First-principles data

At the TASK level, Ga4Te2SeS in Pm (+2% uniaxial strain along [010]) (remark: doubtful: the cells may differ in a second way, such as a distortion that only some of them made, so their differences needn't come from the stated change) shows a calculated direct band gap of 1.213 eV.
According to DFT-r2SCAN, Hf$_3$VCo$_4$ in P4/mmm ((001) in-plane biaxial strain of -2%) has a magnetization M of 0.63 μ_B/atom.
At the GLLB-SC level, IrBiSe in P213 (+1.6% uniaxial strain along [111], other dimensions held) shows an electron effective mass m* of 0.32 mₑ.
According to vdW-DF, C16H4F6P2Se2 in P-1 has a calculated energy gap of 1.54 eV.
At the DFT (LDA) level, In$_4$AsSb$_3$ in I-42m (remark: doubtful: it includes the strain energy of another functional's geometry) shows a formation energy from the elements of -0.10 eV atom⁻¹.
At the DFT-PBEsol level, Ag$_7$Ga in Fmmm shows a lowest optical phonon frequency at Γ (imaginary shown as negative) of 57.54 cm-1.
At the DFT-PBEsol level, Hf$_2$MnSe$_4$ in C2/m (keeping the Hf$_2$MnS$_4$ lattice) shows an electronic DOS in a window of about ±0.2 eV centered on the Fermi energy of 0.507 states/eV per atom, a spin polarization near the Fermi level of -35.16 % and a largest local spin magnetic moment μ$_{spin}$ of 2.934 μB.
At the SevenNet-l3i5 (machine-learned potential) level, Sc$_4$AsSe$_3$ in Cmmm shows a V/N of 20.6 A^3/atom.
According to DFT-r2SCAN, Au$_4$TeO$_5$ in I4mm has an electronic DOS in a window of about ±0.2 eV centered on the Fermi energy of 0.258 states/eV per atom.
Measurements on SiO2 (Fd-3m) find a volume of 15.04 Å³/atom (diffraction). At the non-SCC DFTB (tight binding) level, SiO$_2$ in Fd-3m shows a V/N of 16.2 A^3/atom.
According to mTASK, CSe2 in P42/mnm (remark: doubtful) has a hole effective mass m$_h$* harmonically averaged over directions of 1.307 mₑ.
According to rVV10, VTaCTe2 in P3m1 (remark: without LO-TO splitting) has a highest optical phonon frequency at Γ of 524 cm-1.
At the DFT-HSE06 level, SrPtS$_2$O in Cmcm shows a calculated energy gap of 1.33 eV.
Measurements on unstrained RuO2 (P42/mnm) find a volume of 10.46 Å³/atom (diffraction). According to DFT-PBEsol, rutile RuO$_2$ ((110) in-plane biaxial strain of +0.5%) has a V/N of 10.4 A^3/atom.
At the DFT-HSE06 level, PdNi$_2$InSb in P3m1 shows a calculated energy gap of 0.00 eV.
At the HSE06+D3 level, BiInTe$_3$ in R3m shows a V/N of 32.9 A^3/atom.
At the rVV10 level, C6H4BrNO in P21 (remark: without LO-TO splitting) shows a highest optical phonon frequency at Γ of 3147 cm-1.
Experimentally, C9H8BrNO (P-1) has a = 7.471, b = 7.526, c = 9.411 Å (298 K, X-ray diffraction, on the paper's own axes). At the r2SCAN+D3(BJ) level, C$_9$H$_8$BrNO in P-1 (at 2 GPa) shows an a-axis lattice constant of 7.145 Å, a b-axis lattice constant of 7.244 Å, a c-axis lattice parameter of 8.824 Å, a ρ of 2.080 g/cm3, a mean nearest-neighbour distance of 1.180 Å and a min. C–1NN distance of 1.078 Å.
According to DFT-HSE06, MgCoSn$_2$O$_6$ in R3 has a magnetization M of 0.30 μ_B/atom.
At the DFT (LDA) level, NbMn3Te4 in P-43m shows an electronic DOS in a window of about ±0.2 eV centered on the Fermi energy of 1.062 states/eV per atom, a spin polarization near the Fermi level of -39.15 % and a largest local spin magnetic moment μ$_{spin}$ of 3.512 μB.
As measured, unstrained AgGaS2 (I-42d) has a band gap of 2.7 eV (77 K, photoluminescence excitation). At the GW (G0W0@HSE06) level, chalcopyrite AgGaS$_2$ ((100) in-plane biaxial strain of -1.6%) shows a calculated direct band gap of 2.610 eV.
According to DFT-PBEsol, TiCoSi in Pnma (uniaxial strain ε = -1% along [100]) has a calculated energy gap of 0.00 eV.
At the DFT-PBEsol level, La4OsRhFe2Si8 in Cm (+1.5% biaxial strain in the (001) plane) shows an electronic DOS in a window of about ±0.4 eV centered on the Fermi energy of 0.542 states/eV per atom, an E$_{strain}$ of 6.015 meV/atom and an average in-plane stress (tensile positive) of 3.608 GPa.
According to DFT-HSE06, RbAlP in C2/m (uniaxial strain ε = -1.6% along [010]) has an a-axis lattice constant of 10.71 Å, a b-axis lattice constant of 3.892 Å, a c-axis lattice parameter of 8.476 Å, a ρ of 3.085 g/cm3, a mean nearest-neighbour distance of 2.684 Å and a min. Rb–1NN distance of 3.192 Å.